crystal & symmetry & system & functional & remark & result & experiment \\
\hline
VPt4SSe9 & P3m1 & Sb_{Se} center (site 8 of 9), sublattice concentration 1/27 & r2SCAN+D3(BJ) & - & lattice constant a 3.707 Å; lattice constant c 25.99 Å; mean distance from the doped site to its 3 nearest neighbours 2.604 Å; change in volume per atom -0.292 % & - \\
VW(101) surface & P4/nmm & slab thickness = 8.2 Å & PBEsol & - & surface energy 3.40 J/m2 & - \\
LiLuS2 & R-3m & - & HSE06 & - & calculated widest gap near the Fermi level 2.983 eV; calculated gap between filled and empty levels 2.983 eV & - \\
RhPt2Ni2Al5 & - & (110)-oriented film, ca. 8 Å thick, in the ordered crystal's own setting, outermost Pt sites occupied by Ir & PBEsol & - & density of states within about 0.2 eV of the Fermi level 0.448 states/eV per atom & - \\
SiSbSe3 & - & V_{Se}^0 center in a sheet, pure-element reservoirs, 30-atom supercell & r2SCAN & - & formation energy 1.98 eV & - \\
Sr8S2TeSe5 & Immm & - & r2SCAN & - & formation energy -2.34 eV/atom & - \\
TlCuMnSe2 & I-4m2 & Mn_{Cu}^0 center, simulation box of 25 atoms & r2SCAN & not the ground state & calculated widest gap near the Fermi level 0.419 eV; calculated gap between filled and empty levels 0.000 eV & - \\
HfTiMo2W2O18 & I4mm & - & PBEsol & - & formation energy -1.98 eV/atom & - \\
InAl4PSb4 & I-4 & - & r2SCAN & - & formation energy -0.33 eV/atom & - \\
Zr2Co3Si4(110) surface & Cmce & slab thickness = 9.6 Å & r2SCAN+rVV10 & - & work function 4.47 eV & - \\
Nb2MoSi2 & P4/mbm & - & r2SCAN & - & lattice constant a 6.587 Å; lattice constant c 3.531 Å; density 7.325 g/cm³; mean distance to the nearest neighbour 2.512 Å; mean distance from Si to its 9 nearest neighbours 2.597 Å & - \\
FeRh2Sn & I4/mmm & V_{Fe}^0 center, simulation box of 32 atoms & r2SCAN & - & mean outward shift of the defect site's first shell of neighbours 0.010 Å; largest shift of a host atom 0.129 Å & - \\
Hf2WSi2 & P4/mbm & (100) surface, 16.5 Å film & HSE06 & - & density of states within about 0.2 eV of the Fermi level 0.472 states/eV per atom & - \\
Mn4NiAuN2(11-20) surface & P-6m2 & slab thickness = 5.6 Å & PBEsol & - & surface energy 2.02 J/m2 & - \\
ordered Ga0.125Al0.875P & P3m1 & V_{P}^0 center (site 4 of 8), pure-element reservoirs, 64-atom supercell & WC & doubtful: it includes the strain energy of another functional's geometry & formation energy 3.96 eV & - \\
Cs2PdTeSe & Pmc21 & - & HISS & - & bulk modulus 25 GPa & - \\
Sc2GaF9 & P-3m1 & - & evGW0@r2SCAN & - & calculated band gap 11.62 eV & - \\
BiSbSi2O7 & C2 & - & HSE06 & - & mean distance from Bi to its 6 nearest neighbours 2.373 Å; mean distance from Sb to its 6 nearest neighbours 2.317 Å & - \\
MgCd2ZnO4 & P2/m & V_{O}^0 center (next to 3 Cd, 1 Mg and 2 Zn), simulation box of 32 atoms & HSE06 & - & mean outward shift of the defect site's first shell of neighbours -0.007 Å; largest shift of a host atom 0.306 Å & - \\
Sc3HfC2S2(11-20) surface & P3m1 & slab thickness = 8.5 Å & r2SCAN+D3(BJ)+SOC & - & density of states within about 0.2 eV of the Fermi level 0.252 states/eV per atom & - \\
K2PbW2O8 & R-3m & - & r2SCAN & - & hole mass (harmonic mean over directions) 1.152 m_e & - \\
Au4InSnSb2 & I4/mmm & - & r2SCAN & - & formation energy -0.09 eV/atom & - \\
Ta2Pt4Ni3 & C2/m & - & HISS & - & calculated band gap 0.00 eV & - \\
Ba2SrV2O8 & R-3m & Sr_{i}^0 center, simulation box of 26 atoms & TASK & - & net spin moment of the cell 2 μB; largest spin moment on one atom 1.031 μB & - \\
InGaAl2Sb4 & P-42m & - & HISS & - & density of states within about 0.4 eV of the Fermi level 0.328 states/eV per atom & - \\
BiInO3 & Pnma & - & r2SCAN & - & volume 13.8 Å³/atom & volume = 13.99 Å³/atom (diffraction) \\
Ti5VGa6 & Immm & Ga_{Ti}^0 center (site 2 of 3), simulation box of 36 atoms & PBEsol & - & density of states within about 0.4 eV of the Fermi level 0.655 states/eV per atom & - \\
PbCd4Te5(100) surface & Imm2 & slab thickness = 6.9 Å & HSE06 & - & ionization potential 5.34 eV & - \\
AuIn2 & Fm-3m & Mn substituting for In, 1 in 16 & r2SCAN+rVV10 & - & density of states within about 0.4 eV of the Fermi level 0.312 states/eV per atom; spin polarisation near the Fermi level -2.69 %; net spin moment of the cell 4.463 μB; largest spin moment on one atom 4.456 μB & - \\
Ni5O8 & R-3m & Cl_{O} center (3-fold site), sublattice concentration 1/16 & PBEsol & doubtful: the cells may be in different spin or electronic states, so their differences needn't come from the stated change & density of states within about 0.4 eV of the Fermi level 0.519 states/eV per atom; spin polarisation near the Fermi level 17.65 %; net spin moment of the cell 4.855 μB; largest spin moment on one atom 1.427 μB & - \\
La2ScInO6(010) surface & P21/c & slab thickness = 8.5 Å & PBEsol & - & electron affinity 2.99 eV & - \\
Hf2RuSi2(100) surface & P4/mbm & slab thickness = 18.8 Å & LDA & - & work function 4.35 eV & - \\